Calculated properties

GGA-PBEsol gives Bi2 La1 Li3 (P-3m1) (+2% equibiaxial strain in (0001)) a volume of 24.3 Å³ per atom. Measurements on unstrained Bi2 La1 Li3 (P-3m1) find a volume of 24.06 Å³/atom (200 K, diffraction). rev-vdW-DF2 predicts that Ge1 Se1 Te1 Zn1 (P-6m2) has a volume of 30.4 Å³ per atom. GGA-PBE predicts that ordered GaP₀.₄As₀.₆ (R3m) has a volume of 22.5 Å³ per atom. LDA gives Hf1 Hg2 Se4 (I-4) a volume of 26.8 Å³ per atom. r²SCAN gives alpha-B (R-3m) a volume of 7.2 Å³ per atom. As measured, it has a volume of 7.32 Å³/atom (diffraction). PET-OMat-S (machine-learned potential) gives Ga4 Na9 (Cmcm) a volume of 26.9 Å³ per atom. PET-OMat-S+D3(BJ) (machine-learned potential) predicts that Ga5AlN6 (P3m1) (-1% biaxial strain in the (0001) plane) has a volume of 11.1 Å³ per atom. r²SCAN gives ordered Mg₀.₂₅Hg₀.₇₅S (Pm) a volume of 25.2 Å³ per atom. PET-OMAD-S (machine-learned potential) predicts that ordered Si₂.₅Ge₀.₅N₄ (Pm) has a volume of 10.8 Å³ per atom. PBE+D3(BJ) gives Al4 As3 B4 N4 P1 (P-6m2) (+3% equibiaxial strain in (0001)) a volume of 15.5 Å³ per atom. PET-MAD-S 1.6 (machine-learned potential) gives Br1 F1 Na1 (I4/mmm) (at 3 GPa) a volume of 17.7 Å³ per atom. GGA-PBE predicts that Fe5 P4 Ti3 (Pm) has a volume of 11.8 Å³ per atom. GGA-PBE predicts that C3 Si7 (Imm2) has a volume of 13.7 Å³ per atom. GGA-PBEsol gives Cd3TeO6 (P21/c) (-3% biaxial strain in the (010) plane) a volume of 12.2 Å³ per atom. MACE-MPA-0 (machine-learned potential) predicts that SnPN3 (Amm2) has a volume of 14.2 Å³ per atom. GGA-PBE predicts that ordered Sn₀.₅Si₀.₅C (P3m1) (25% unlike-species pairs, P3m1 ordering) has a volume of 13.4 Å³ per atom.